Compound & Symmetry & System & Method & Remark & Volume [Å^3/atom] & experimental value \\
\hline
LaCuIn & P63/mmc & - & GGA-PBEsol & doubtful: it relaxed to a cell whose proportions differ from the given one's by over 8% & 23.0 & - \\
21R-SiC & R3m & under 2 GPa pressure & PET-MAD-S 1.6 (machine-learned potential) & - & 10.3 & SiC (P3m1) at ambient pressure: volume 10.33 Å³/atom (diffraction) \\
Mg4Sc5Ni & P4/mmm & uniaxial strain ε = -1% along [001] & GGA-PBEsol & - & 21.2 & - \\
Re2GaC & P63/mmc & under 10 GPa pressure & CHGNet 0.3.0 (machine-learned potential) & - & 12.3 & - \\
Sr2LaNbO6 & C2/m & - & r²SCAN & - & 15.2 & - \\
MnMoFe2As4 & Pm & - & r²SCAN & - & 15.5 & - \\
WCl6 & R-3 & under 3 GPa pressure & rev-vdW-DF2 & - & 21.9 & WCl6 (R-3) at ambient pressure: volume 25.50 Å³/atom (diffraction) \\
Ag2ZnSiS4 & Pc & +1% uniaxial strain along [001] & r²SCAN & - & 20.9 & - \\
Mg5PrY2 & I4/mmm & under 4.5 GPa pressure & GGA-PBEsol & - & 23.4 & - \\
MgNbFeAl & F-43m & - & PET-OMat-S (machine-learned potential) & - & 14.8 & - \\
V2InN & R3m & - & SG4 & - & 12.7 & - \\
CBr3F & Pnma & at 4.5 GPa & rVV10 & - & 20.8 & - \\
Ta2ZnC & R-3m & - & HSE06 & - & 14.3 & - \\
Cd5Be2Se2Te5 & R3m & - & GGA-PBEsol & - & 29.0 & - \\
Cu2CdGeTe4 & I-42m & +1.2% biaxial strain in the (001) plane & GGA-PBEsol & - & 28.1 & - \\
Pb2AlGaSn2H2 & P3m1 & - & GGA-PBEsol & - & 20.5 & - \\
Cd2STe & R3m & R3m order with 50% unlike pairs & Stillinger-Weber (force field) & - & 29.1 & - \\
Zr3Se2Te4 & P-3m1 & (0001)-plane biaxial strain: -1.5% & r²SCAN+rVV10 & - & 28.4 & - \\
K2PbCl4 & C2/m & +0.8% biaxial strain in the (001) plane & r²SCAN & - & 31.6 & - \\
NaInO2 & R-3m & uniaxial strain ε = -2.4% along [1-100] & PBEsol+D3(BJ) & - & 11.9 & - \\
C4H12Si & Pnma & - & SevenNet-l3i5+D3(BJ) (machine-learned potential) & - & 9.0 & - \\
Hg2Be3Se3Te2 & Cm & uniaxial strain ε = -2% along [010] & SevenNet-0 (machine-learned potential) & - & 23.9 & - \\
AgAuAl2O4 & P-6m2 & - & SCAN & - & 11.0 & - \\
PbGeSO6 & P312 & - & AM05 & - & 12.1 & - \\
Ba4Ta2O9 & P63/m & -2.4% uniaxial strain along [1-100] & PET-MAD-S 1.6 (machine-learned potential) & - & 17.6 & unstrained Ba4Ta2O9 (P63/m): volume 17.83 Å³/atom (diffraction) \\
GaBAs2 & Cm & - & GGA-PBEsol & - & 17.9 & - \\
PbGe3SSe3 & Cm & -0.75% uniaxial strain along [010] & MACE-MPA-0 (machine-learned potential) & - & 24.8 & - \\
Ta6AgAu & Pm-3 & - & EAM (force field) & - & 18.8 & - \\
beta-CrPO4 & - & treated as non-magnetic & GGA-PBEsol & - & 9.6 & CrPO4 (Imma): volume 11.74 Å³/atom (diffraction) \\
Sr3MoS6 & C2/m & - & r²SCAN & - & 25.6 & - \\
Pb5SnZnS7 & R3m & - & MACE-MPA-0 (machine-learned potential) & - & 25.9 & - \\
InScGe2O7 & C2 & - & MACE-MPA-0+D3(BJ) (machine-learned potential) & - & 12.9 & - \\